1. davemaoite (CaSiO3) (Pm-3m), uniaxial [001] strain of -4.5%: PBEsol average volume per atom 9.0 A^3/atom [measured: unstrained CaSiO3 (P-1): volume 13.23 Å³/atom (diffraction)]
2. cubic BaRhSi (P213), -2% isotropic strain within the (110) plane: CHGNet 0.3.0 (machine-learned potential) strain energy 3.461 meV/atom, mean in-plane stress σ_∥ (positive = tensile) -1.149 GPa